Simulation summary

- hexagonal TaMoN2 in P-6m2, hexagonal, at 6 GPa: RPBE density of states within about 0.2 eV of the Fermi energy 0.393 states/eV per atom
- monoclinic Sr2ZrCN4 in C2/m, monoclinic: r2SCAN density of states within about 0.2 eV of the Fermi energy 0.403 states/eV per atom
- rock-salt GdN, -4.5% biaxial strain in the (001) plane, other dimensions held: PBEsol density of states within about 0.2 eV of the Fermi energy 0.096 states/eV per atom, spin polarisation in the vicinity of the Fermi level 42.07 %, largest on-site spin moment 6.800 μB, elastic strain energy 89.31 meV per atom, mean in-plane stress (negative in compression) -23.80 GPa; vs expt.: GdN (Fm-3m): ordered moment 7 μB (film, 79.4 nm, for Gd, SQUID saturation magnetisation)
- hexagonal NbWS2Se2 in P-6m2, hexagonal, +1% biaxial strain in the (0001) plane: GFN1-xTB (tight binding) density of states within about 0.2 eV of the Fermi energy 0.807 states/eV per atom, elastic strain energy 1.327 meV per atom, mean in-plane stress (negative in compression) 1.316 GPa
- HfV2TiSi4 in R3m, on the lattice of HfTa2TiSi4: PBEsol density of states within about 0.2 eV of the Fermi energy 0.818 states/eV per atom
- monoclinic Ge3C in P2/m, monoclinic, -1.2% biaxial strain in the (001) plane: LDA density of states within about 0.2 eV of the Fermi energy 0.148 states/eV per atom
- tetragonal Mo4Ag in I4/mmm, tetragonal: PBE density of states within about 0.2 eV of the Fermi energy 0.912 states/eV per atom
- monoclinic ScNbVMo in Pm, monoclinic, +2.25% uniaxial strain along [100]: PBE density of states within about 0.2 eV of the Fermi energy 1.316 states/eV per atom, Fermi-surface average of vF 2.752 10⁵ m/s, elastic strain energy 2.089 meV per atom, tension-positive uniaxial stress 1.437 GPa
- TaNbN2 in Imm2: BLYP (remark: doubtful) density of states within about 0.2 eV of the Fermi energy 0.070 states/eV per atom
- orthorhombic TaV in Cmmm, orthorhombic: WC density of states within about 0.2 eV of the Fermi energy 1.712 states/eV per atom, Fermi-surface average of vF 3.891 10⁵ m/s
- monoclinic Sn2GeGa in Cm, monoclinic, on the lattice of Sn2GeSi: PBE density of states within about 0.2 eV of the Fermi energy 0.430 states/eV per atom, Fermi-surface average of vF 9.707 10⁵ m/s
- tetragonal SrRu2SnO6 in P4/mmm, tetragonal, at 8 GPa: rSCAN (remark: doubtful: the k-mesh, or the interpolation on it, may be too coarse) density of states within about 0.2 eV of the Fermi energy 0.858 states/eV per atom
- monoclinic Ta3NiSi4 in Pm, monoclinic: r2SCAN density of states within about 0.2 eV of the Fermi energy 0.411 states/eV per atom
- trigonal Ga2Cu in P-3m1, trigonal: PBE density of states within about 0.2 eV of the Fermi energy 0.289 states/eV per atom, Fermi-surface average of vF 10.46 10⁵ m/s, directionally averaged bare plasma frequency 8.525 eV, basal-plane Drude plasma energy ħω_p 9.484 eV, Drude plasma energy ħω_p along the c axis 6.176 eV, product of resistivity and electron mean free path, averaged over directions 8.447 10⁻¹⁶ Ω m²
- cubic LiCdAuSn in F-43m, cubic, on the lattice of LiInAuSn: r²SCAN+D3(BJ) density of states within about 0.2 eV of the Fermi energy 0.246 states/eV per atom
- orthorhombic ZrTiSi4 in F222, orthorhombic, +1.6% biaxial strain in the (010) plane, other dimensions held: PBEsol density of states within about 0.2 eV of the Fermi energy 0.362 states/eV per atom, elastic strain energy 9.404 meV per atom, mean in-plane stress (negative in compression) 6.391 GPa
- NbZrO4 in P-4m2: LDA density of states within about 0.2 eV of the Fermi energy 0.637 states/eV per atom
- hexagonal Pd2Ni2GeSi in P-6m2, hexagonal: LAK density of states within about 0.2 eV of the Fermi energy 0.487 states/eV per atom
- L12 CuNi3, at 8 GPa: PBE (remark: doubtful) density of states within about 0.2 eV of the Fermi energy 1.163 states/eV per atom, spin polarisation in the vicinity of the Fermi level -61.25 %
- Cu2ZnPbO4 in P-3m1: PBEsol (remark: doubtful) density of states within about 0.2 eV of the Fermi energy 0.654 states/eV per atom
- cubic KCrH3 in Pm-3m, cubic: LDA (remark: doubtful) density of states within about 0.2 eV of the Fermi energy 0.142 states/eV per atom, spin polarisation in the vicinity of the Fermi level 57.11 %
- HfWCN in P3m1: PBEsol density of states within about 0.2 eV of the Fermi energy 0.361 states/eV per atom, Fermi-surface average of vF 3.681 10⁵ m/s
- rhombohedral BaZrPI in R3m, rhombohedral: AM05 (remark: doubtful) density of states within about 0.2 eV of the Fermi energy 0.370 states/eV per atom
- rutile IrO2: TPSS density of states within about 0.2 eV of the Fermi energy 0.473 states/eV per atom